Task: estimate the PET-OMat-S (machine-learned potential) result for hexagonal Ba2 Cu1 Li1 Sb2 in P6̄m2 (remark: without LO-TO splitting).
Answer: top zone-centre optical mode 358 cm⁻¹

Experimentally, unstrained Ti (P63/mmc) has a volume of 17.66 Å³/atom (diffraction).
Q: What does HSE12s give for Ti in P6/mmm (-0.5% uniaxial strain along [0001])?
A: The V/N is 16.9 Å^3/atom.

Task: estimate the r²SCAN result for hexagonal Ge2 Ir3 Si1 V3 in P6̄2m.
Answer: total magnetic moment per atom 0.66 μ_B/atom

Q: What does PET-OMat-S (machine-learned potential) give for W4NiRhAl6 in P-3m1?
A: The bulk modulus B is 180 GPa.

Q: What does SevenNet-l3i5 (machine-learned potential) give for orthorhombic Co3 Pd1 in Pmmn?
A: The V/N is 12.4 Å^3/atom.

Task: estimate the r2SCAN+rVV10 result for Ge7SiC8 in R3m.
Answer: computed electronic band gap 0.00 eV

Task: estimate the vdW-DF3-opt1 result for cubic Ge1 Ni2 S4 in Fd3̄m.
Answer: D(E) averaged from about 0.4 eV below to about 0.4 eV above EF 0.670 states/eV per atom

Task: estimate the GGA-PBEsol result for orthorhombic Rh1 W1 in Amm2 (in the CrRh lattice).
Answer: D(E) averaged from about 0.4 eV below to about 0.4 eV above EF 0.724 states/eV per atom

Q: What does PBEsol+DMFT give for hexagonal cobalt mononitride in P6₃mc?
A: The max. long-lived d moment (PM state) is 0.302 Bohr magnetons, the largest instantaneous d-electron local moment is 1.643 Bohr magnetons and the ratio of the quasiparticle effective mass to the band mass is 1.484.

Q: What does HSE give for orthorhombic Mo4 Nb3 Ta3 W4 in Amm2 (Amm2 chemical order, 50% hetero-pairs) (remark: doubtful: it includes the strain energy of another functional's geometry)?
A: The ΔE relative to the Cmmm configuration is 0.694 meV atom⁻¹.

Task: estimate the HSE result for trigonal Hf4 Se5 Te5 Ti1 in P3m1 (-1.5% strain applied along the [11̄00] axis).
Answer: computed electronic band gap 0.00 eV

Q: What does rev-vdW-DF2 give for tetragonal elemental sulfur in P4₂/mnm (at 4 GPa) (remark: doubtful)?
A: The D(E) averaged from about 0.2 eV below to about 0.2 eV above EF is 0.515 states/eV per atom and the mean carrier speed at the Fermi energy is 5.782 10⁵ m/s.

Q: What does SCAN give for 3R-InAgO₂?
A: The me* is 0.31 m_e.

Q: What does HSE give for monoclinic Bi1 S3 Sc1 Se2 Sn2 in Cm (ε_biax = +3.6% in the (001) plane)?
A: The V/N is 28.7 Å^3/atom.

Q: What does MACE-MPA-0 (machine-learned potential) give for tetragonal Pt5 Rh1 Ru4 in P4/mmm?
A: The bulk modulus B is 290 GPa.

Task: estimate the PBEsol+SOC result for hexagonal Ag1 Gd1 In1 in P6̄2m.
Answer: D(E) averaged from about 0.2 eV below to about 0.2 eV above EF 0.698 states/eV per atom, largest local magnetic moment (spin contribution) 6.765 Bohr magnetons and maximum absolute m_orb over all atomic sites 0.086 Bohr magnetons

Task: estimate the DD-RSH-CAM result for monoclinic Hg1 Mg2 S4 Zn1 in Cm (ε_biax = +3% in the (010) plane).
Answer: computed electronic band gap 2.64 eV

Q: What does r²SCAN give for tetragonal Cd1 Hg4 S5 in I4̄?
A: The density is 6.861 g/cm³, the mean nearest-neighbor separation is 2.559 Å, the length of lattice vector a is 9.370 Å, the c lattice constant is 5.927 Å and the average distance from the S site to its 4 nearest neighbors is 2.566 Å.

Q: What does GGA-PBEsol give for La2Fe2CoPtB4 in C222 (-1.5% uniaxial strain along [001])?
A: The V/N is 13.6 Å^3/atom.

Task: estimate the r²SCAN result for monoclinic Au3 Co2 Cu5 Fe2 in Cm (ε_biax = -0.5% in the (001) plane).
Answer: V/N 13.2 Å^3/atom

Task: estimate the WC result for Ca3Sc2O7 in I4/mmm.
Answer: computed electronic band gap 0.00 eV

Task: estimate the GGA-PBEsol result for Ag2ZnAlTe4 in Ama2.
Answer: formation energy -0.20 eV/atom

Task: estimate the DFT-LDA result for cubic Cl3 Cs1 Hg1 in Pm3̄m (in the CsPbCl₃ lattice).
Answer: D(E) averaged from about 0.2 eV below to about 0.2 eV above EF 0.225 states/eV per atom, G_Hill 8.93 GPa, VRH Young's modulus 22.16 GPa, C11 27.11 GPa, C12 7.84 GPa and Poisson's ratio (Voigt–Reuss–Hill average) 0.241

Task: estimate the optB88-vdW result for tetragonal Ir2 Mg1 Mo1 in P4/mmm.
Answer: D(E) averaged from about 0.2 eV below to about 0.2 eV above EF 0.600 states/eV per atom and mean carrier speed at the Fermi energy 5.719 10⁵ m/s

Task: estimate the r²SCAN result for tetragonal Cu1 Fe2 Rh5 in I4/mmm.
Answer: total magnetic moment per atom 0.00 μ_B/atom

Task: estimate the GGA-PBEsol result for monoclinic F1 La2 N1 S1 in C2/m (remark: doubtful).
Answer: me* 0.95 m_e

Task: estimate the PET-MAD-S 1.6 (machine-learned potential) result for Nb2AlSn3 in Fdd2.
Answer: V/N 21.8 Å^3/atom

Task: estimate the r²SCAN result for tetragonal Al4 Ni1 in I4/m (ε_biax = +1.2% in the (001) plane).
Answer: lattice strain Δd/d0 of the (001) planes -1.127 %

Task: estimate the r2SCAN+rVV10 result for tetragonal Mn4 Ni5 in I4/mmm (remark: not the ground state).
Answer: formation energy -0.16 eV/atom

Task: estimate the r²SCAN result for tetragonal Fr1 Rb2 Ta1 Te4 in I4̄2m.
Answer: me* 0.81 m_e

Q: What does HSE give for orthorhombic cadmium diphosphide in Pna2₁ (at 4 GPa)?
A: The me* is 0.47 m_e.

Q: What does GGA-PBEsol give for orthorhombic Ge3 Si1 Sn6 in Imm2?
A: The computed electronic band gap is 0.00 eV.